DFT results

We ran DFT (PBEsol) on monoclinic Cd₄SSe₃ (010) (space group C2/m) (film 5.9 angstroms in thickness) and found that its density of states N(E) averaged over approximately EF ± 0.2 eV is 0.374 states/eV per atom.
When BaPt2Cu2Au (space group Cccm) is calculated with r2SCAN meta-GGA, the S-wave velocity of the polycrystalline material is 1.802 km s⁻¹ and the Debye temperature derived from elastic moduli is 226.0 K.
When C_N in trigonal HfZrN (space group P3m1) (substitution level 1/9) is calculated with r2SCAN meta-GGA, the lattice parameter a is 3.261 angstrom, the unit-cell edge length c is 5.232 angstrom, the avg. dopant–NN distance (6 neighbors) is 2.289 angstrom and the change in cell volume per atom is 0.602 %.
We ran DFT-LDA on monoclinic KAgInCl₆ (100) (space group C2) (film 10.4 angstroms in thickness) and found that its density of states N(E) averaged over approximately EF ± 0.2 eV is 0.563 states/eV per atom.
When neutral Cuᵢ in monoclinic In₃GaAl₂P₆ (space group Cm) (36-atom supercell) is calculated with r2SCAN meta-GGA, the maximum atomic displacement in the host lattice is 0.075 angstrom.
When tetragonal V₂MoO₆ (space group P4₂/mnm) is calculated with DFT (PBEsol), the V/N is 9.9 A^3/atom.
When cubic VAl₁₂ (space group Im3̄) is calculated with PET-OMat-S (machine-learned potential), the bulk elastic modulus is 79 GPa.
When Ag2O3 (space group Fdd2) is calculated with DD-RSH-CAM, the calculated largest Eg near the Fermi energy is 2.021 eV and the calculated electronic gap between occupied and empty levels is 2.021 eV.
We ran DFT (PBEsol) on neutral V_La in rhombohedral LaNiAl₄Ge₂ (space group R3̄m) (32-atom supercell) and found that its density of states N(E) averaged over approximately EF ± 0.4 eV is 0.349 states/eV per atom.
We ran r2SCAN meta-GGA on monoclinic Ti₃Si₅Ge (space group C2) and found that its formation energy from the elements is -0.48 eV atom⁻¹.
When Sc6Ga2O (space group Fm-3m) is calculated with r2SCAN+SOC, the density of states N(E) averaged over approximately EF ± 0.4 eV is 0.982 states/eV per atom.
When tetragonal V₅MnFe₄ (110) (space group P4/mmm) (film 6.0 angstroms in thickness) is calculated with r2SCAN meta-GGA (remark: doubtful), the density of states N(E) averaged over approximately EF ± 0.2 eV is 0.778 states/eV per atom, the spin polarization near the Fermi level is -29.09 % and the largest local magnetic moment (spin contribution) is 3.499 μ_B.
We ran r2SCAN meta-GGA on hcp Mg (space group P6₃/mmc) and found that its lattice parameter a is 3.171 angstrom and its unit-cell edge length c is 5.148 angstrom. As measured, Mg (P63/mmc) has a = 3.209, c = 5.211 Å (hcp, powder, 300 K, X-ray diffraction).
We ran optB88-vdW on B20 PdAl (110) (film 6.9 angstroms in thickness) (remark: doubtful: it includes the strain energy of another functional's geometry) and found that its surface formation energy is 1.73 J m⁻².
We ran MACE-MPA-0 (machine-learned potential) on MnFe2Co8Ni (space group Cmm2) and found that its bulk elastic modulus is 152 GPa.
We ran DFT (PBEsol) on neutral V_Ca in rhombohedral CaGeO₃ (space group R3̄) (40-atom supercell) and found that its total spin magnetic moment of the cell is 2 μ_B and its largest local magnetic moment (spin contribution) is 0.191 μ_B.
When a sheet of rhombohedral HfZr₃Se₈ (space group R3̄m) (1L) is calculated with HSE06+D3, the average electron effective mass is 0.35 mₑ.
We ran HSE06 hybrid DFT on the (001) surface of Fe5Ni6Ge (space group Immm) (15.7 Å film) (remark: doubtful: the cells may be in different spin or electronic states, so their differences needn't come from the stated change) and found that its total magnetic moment per atom is 1.56 μB/atom.
When neutral V_Cu in tetragonal Rh₃Cu (space group I4/mmm) (32-atom supercell) is calculated with r2SCAN meta-GGA, the density of states N(E) averaged over approximately EF ± 0.4 eV is 1.170 states/eV per atom.
When a neutral Au vacancy (site 1 of 4) in Pd3Au8 (space group C2/m) (33-atom cell, Au-rich) is calculated with r2SCAN+D3(BJ)-ATM (remark: doubtful: it includes the strain energy of another functional's geometry), the defect formation energy is 1.04 eV.
We ran HISS on MgHg2Zn2Te5 (space group Imm2) and found that its calculated minimum direct band gap is 1.422 eV and its directionally averaged hole effective mass (harmonic mean) is 0.264 mₑ.
When C_N (site 8 of 8) in trigonal Ga₃AlN₄ (space group P3m1) (12.5% C substitution) is calculated with MS2, the calculated largest Eg near the Fermi energy is 0.909 eV and the calculated electronic gap between occupied and empty levels is 0.000 eV. Measurements on Al0.25Ga0.75N (alloy, amorphous) find an optical gap of 4.1 eV (film, from transmission cutoff near 300 nm, UV-visible transmission).
When ScAl2N3 (space group P-6m2) is calculated with DD-r2SCANH, the calculated largest Eg near the Fermi energy is 4.252 eV and the calculated electronic gap between occupied and empty levels is 4.252 eV.
When N_O (next to 2 Ir) in trigonal Ba₃CaIr₂O₉ (space group P3̄m1) (11.1% N substitution) is calculated with optB88-vdW, the density of states N(E) averaged over approximately EF ± 0.4 eV is 0.291 states/eV per atom, the total spin magnetic moment of the cell is 0.000 μ_B and the largest local magnetic moment (spin contribution) is 0.000 μ_B.